Task: estimate the sX-LDA result for LiTlSe2 (space group #122).
Answer: calculated largest spacing between adjacent energy levels near the Fermi level 1.340 eV and calculated E_gap (HOMO-LUMO) 1.340 eV

Task: estimate the HSE06 result for Fe substituting for Pt in 1T-PtS2 (space group P-3m1) (11.1% Fe) (remark: doubtful: the moment doesn't fit the electron count, so bands are partly filled on this k-mesh).
Answer: calculated largest spacing between adjacent energy levels near the Fermi level 0.753 eV, calculated E_gap (HOMO-LUMO) 0.000 eV, net spin magnetic moment per cell 1 μ_B and largest local spin magnetic moment μ_spin 1.173 μ_B
Experiment gives undoped PtS2 (P-3m1) a band gap of 0.95 eV (layer-type structure).

Task: estimate the HSE06 result for the point defect Sc_Ca (4-fold site) in Ca4PdN2 (space group #63) (1 in 16).
Answer: calculated largest spacing between adjacent energy levels near the Fermi level 0.345 eV and calculated E_gap (HOMO-LUMO) 0.000 eV

Task: estimate the BEEF-vdW result for the point defect As_Ag in AgAlS2 (space group #156) (1 in 9).
Answer: calculated largest spacing between adjacent energy levels near the Fermi level 0.938 eV and calculated E_gap (HOMO-LUMO) 0.186 eV
In experiments on undoped AgAlS2 (I-42d), the band gap is 3.13 eV (single crystal, room-temperature gap).